- In3Ga2P2Sb3 (R3m), (11-20) surface, 4.3 Å film: HSE06 calculated minimum direct band gap 2.110 eV
- InN3ScY (Pmmn, no. 59): HSE06 calculated minimum direct band gap 2.308 eV
- ordered Mg0.5Hg0.5S(100) surface (Pna2_1, no. 33), slab thickness = 7.1 Å: vdW-DF2 calculated minimum direct band gap 2.070 eV
- Hf3S4Se6Ti2 (Cm, no. 8): mBEEF calculated minimum direct band gap 0.491 eV
- NbO4Ru(100) surface (P-42_1m, no. 113), slab thickness = 9.6 Å: HSE06 (remark: doubtful) calculated minimum direct band gap 0.568 eV
- Cl2PtTe (P-1, no. 2): N12-SX calculated minimum direct band gap 1.865 eV
- Ca2GeS4 (Fddd, no. 70): LDA calculated minimum direct band gap 1.989 eV
- MgPbSSe (P-6m2), (11-20) surface, 10.0 Å film: SCAN+rVV10 calculated minimum direct band gap 1.316 eV
- Hg3S2Se(010) surface (Cc, no. 9), slab thickness = 6.3 Å: HSE06 calculated minimum direct band gap 1.617 eV
- silver antimony sulfide (Pnma, no. 62): EV93 calculated minimum direct band gap 1.516 eV [expt.: AgSbS2 (miargyrite, monoclinic, Cc): band gap = 1.72 eV (powder, diffuse reflectance spectroscopy)]
- ordered Mg0.5Hg0.5Se(110) surface (I-42d, no. 122), slab thickness = 4.2 Å: HSE12 calculated minimum direct band gap 3.111 eV
- BiTe2 (C2/m, no. 12), two-dimensional structure, 2 monolayers: TM calculated minimum direct band gap 0.935 eV